Calculated properties

formula, symmetry, system, expt., method, remark, volume [Å³/atom]
orthorhombic C₄H₅NO₃, P2₁2₁2₁, at p = 1 GPa, "C4H5NO3 (P212121) at ambient pressure: volume = 9.60 Å³/atom (295 K, diffraction)", SevenNet-0+D3(BJ) (machine-learned potential), doubtful: it relaxed to a cell whose proportions differ from the given one's by over 8%, 8.5
cubic AuGeSb, F4̄3m, -, -, r2SCAN-L, -, 24.0
monoclinic HfN₄Zr₃, C2/m, +1.5% strain applied along the [100] axis, -, SevenNet-l3i5 (machine-learned potential), -, 12.2
orthorhombic NiSSi, Pca2₁, -, -, DFT (PBEsol), -, 13.6
rhombohedral AsLuO₃, R3m, -, -, DFT (LDA), -, 15.7
Fe4IrAl5, P4/mmm, -0.8% biaxial strain in the (001) plane, -, PET-OMat-S (machine-learned potential), -, 12.2
AgTlVF6, F-43m, -, -, DFT (PBEsol), -, 16.9
monoclinic I₅RbZn₂, C2, -, -, PET-MAD-S 1.6 (machine-learned potential), -, 41.2
trigonal Ga₂In₂PSb₃, P3m1, -, -, DFT (r2SCAN), -, 29.8
monoclinic Al₅As₂NSb₂, Cm, -, -, DFT (PBEsol), -, 22.8
rhombohedral Bi₄CdGa₄Se, R3m, at p = 4 GPa, -, MS-PBEl, -, 29.3
trigonal Al₃C₂NTi₉, P3̄m1, "(101̄0) biaxial strain, ε = -2.4%", -, DFT (PBEsol), -, 13.6
trigonal C₄SiTa₂W, P3m1, -, -, DFT (r2SCAN), -, 12.9
rhombohedral Al₃GaTi₂, R3̄m, -, -, DFT (r2SCAN), -, 15.6
monoclinic Au₆PdTi, C2/m, +2% strain applied along the [100] axis, -, DFT (r2SCAN), -, 17.0
cubic Br₆SnTi, Fm3̄m, -, -, optB86b-vdW, -, 39.7